Simulation summary

We ran DFT (r2SCAN) on monoclinic CsSnCl₃ (001) (15.3 Å thick) and found that its electron affinity is 2.9 eV. As measured, CsSnCl3 (Pm-3m) has an electron affinity of 3.47 eV (film, IPES aligned with DFT DOS).
When Cd₄HgSeTe₄ (100) (Imm2) (9.1 Å thick) is calculated with DFT (r2SCAN), the electron affinity is 4.0 eV.